With RPA@r²SCAN, we obtain for BaPtH4 (space group Immm, #71) a formation energy of -0.56 eV atom⁻¹.
With PET-OMat-S (machine-learned potential), we obtain for Ba4PI4Br (space group C2/m, #12) (under biaxial strain of -0.8% in the (100) plane) an elastic strain energy of 0.646 meV per atom and a mean biaxial stress (tension positive) of -0.280 GPa.
With r2SCAN, we obtain for BaAlGaPo4 (space group I222, #23) a calculated energy gap of 0.74 eV.
Calculations on Ba2SrIn2O6 (space group C2/m, #12) with PBEsol (remark: without LO-TO splitting) yield a top zone-centre optical mode of 653 cm⁻¹.
Calculations on B3PAsSb (space group P3m1) (at 2 GPa) with GW (G0W0 from PBEsol) yield a calculated lowest direct band-gap energy E_dir of 2.203 eV.
With PBEsol, we obtain for SnSi4GeC4 (space group Cm, #8) a N(E) within ~0.2 eV of EF of 0.088 states/eV per atom.
With r2SCAN, we obtain for CdPtSn2O6 (space group Cmmm) (+0.75% uniaxial strain along [001]) a mean atomic volume of 12.6 Å³ per atom.
Measurements on unstrained AgGaS2 (I-42d) find a highest zone-centre phonon of 368 cm⁻¹ (a transverse E mode). Calculations on tetragonal AgGaS2 (under uniaxial strain of -1.5% in the [001] direction) with HSE06 (remark: without LO-TO splitting) yield a top zone-centre optical mode of 363 cm⁻¹.
Calculations on Sr2Pb (space group Fm-3m, #225) with PBEsol yield an incompressibility of 25 GPa.
With r2SCAN, we obtain for Sr2N2Cl (space group C2/c) (on the lattice of Ba2N2Cl) a N(E) within ~0.2 eV of EF of 0.476 states/eV per atom.
Calculations on Pd3Pt3Cu2 (space group Immm, #71) with r2SCAN yield a mean atomic volume of 14.2 Å³ per atom.
Calculations on Ge4S3Se (space group I4/mmm) with r²SCAN+SOC yield a formation energy of -0.14 eV atom⁻¹.
Calculations on Zr2Ir2BiSb (space group P-4m2) with LDA yield an electron band mass of 0.22 mₑ.
Calculations on KCu2VO4 (space group I-42m, #121) with SOGGA11 (remark: doubtful) yield a mean electronic dielectric constant ε∞ of 7.696 and a polarization-averaged long-wavelength refractive index of 2.774.
With LDA, we obtain for Sc4PSe3 (space group Pm-3m, #221) (under biaxial strain of +1% in the (111) plane) (remark: doubtful) a N(E) within ~0.2 eV of EF of 0.465 states/eV per atom.
Calculations on Sc3Al2GaN6 (space group P3m1, #156) with PET-MAD-S 1.6+D3(BJ) (machine-learned potential) yield a C44 of 67.02 GPa, a Poisson's ratio νH in the Hill approximation of 0.330, a speed of sound (longitudinal, polycrystalline) of 8.111 km/s, a transverse sound velocity vt of the polycrystalline aggregate of 4.085 km/s and a θD from the mean sound velocity of 589.0 K.
With PBEsol, we obtain for NaCdPO4 (space group I-4, #82) (under biaxial strain of -1.5% in the (100) plane) a static k value of 6.0.
Calculations on Mg2Zn3S4Te (space group R3m) (-1.5% biaxial strain in the (0001) plane) with HSE06 yield a calculated energy gap of 1.06 eV.
With r²SCAN+D3(BJ), we obtain for Zn2InN (space group P6_3/mmc, #194) (lattice fixed to that of Mg2InN) a calculated energy gap of 0.00 eV.
With PBEsol, we obtain for WTa2Pt (space group P4/mmm, #123) (remark: without LO-TO splitting) a top zone-centre optical mode of 190 cm⁻¹.
With BLYP, we obtain for Nb6CN2 (space group P-31m, #162) a N(E) within ~0.2 eV of EF of 0.395 states/eV per atom.
Calculations on SnPbAuCl7 (space group P1, #1) with vdW-DF-cx (remark: doubtful: it includes the strain energy of another functional's geometry) yield a formation energy of -0.92 eV atom⁻¹.
With HSE06, we obtain for Cu3AsSe4 (space group P-43m) (at 1.5 GPa) a lowest ω_opt(Γ) (< 0 if imaginary) of 54.35 cm⁻¹.
Calculations on BaAu2SnTe4 (space group I222) with r2SCAN yield a lowest ω_opt(Γ) (< 0 if imaginary) of 22.46 cm⁻¹.
Calculations on Li2GeTe3 (space group Imm2, #44) with PET-OMat-S (machine-learned potential) yield a lowest ω_opt(Γ) (< 0 if imaginary) of 32.57 cm⁻¹.
With PET-MAD-S 1.6 (machine-learned potential), we obtain for K2AuH (space group R-3m, #166) (remark: without LO-TO splitting) a top zone-centre optical mode of 549 cm⁻¹.
With PBEsol, we obtain for L12 CrNi3 (space group Pm-3m) (+2% uniaxial strain along [001]) a N(E) within ~0.2 eV of EF of 1.125 states/eV per atom, a ⟨vF⟩ of 2.075 10⁵ m/s, an electron spin polarization in an energy window around EF of 79.31 %, a maximum spin magnetic moment on a single atom of 2.027 Bohr magnetons, an elastic strain energy of 2.839 meV per atom and a longitudinal stress in uniaxial tension (+) or compression (−) of 4.193 GPa.
With rVV10, we obtain for Cu2VS4 (space group P-42m, #111) (under biaxial strain of +1.6% in the (001) plane) a mean atomic volume of 21.4 Å³ per atom.
With PBEsol, we obtain for Ti2VAu (space group P4/mmm, #123) (remark: doubtful: the average over energy may be far from the value at the Fermi level itself, and can even change the other way) a N(E) within ~0.2 eV of EF of 1.056 states/eV per atom.
With PBEsol, we obtain for Al6AsSb5 (space group Pmm2) a direction-averaged hole mass mh (harmonic mean) of 0.289 mₑ, an arithmetic mean of the Voigt and Reuss shear moduli of 30.37 GPa, a VRH-averaged elastic modulus E of 77.19 GPa, a Poisson's ratio νH in the Hill approximation of 0.271 and an estimated Vickers hardness (empirical correlation) of 4.586 GPa.
Calculations on Sr2Ir2GaGe (space group P4mm, #99) with optB86b-vdW yield a N(E) within ~0.2 eV of EF of 0.530 states/eV per atom.
Calculations on La5Cu (space group P4/mmm, #123) with HSE06 yield a calculated energy gap of 0.00 eV.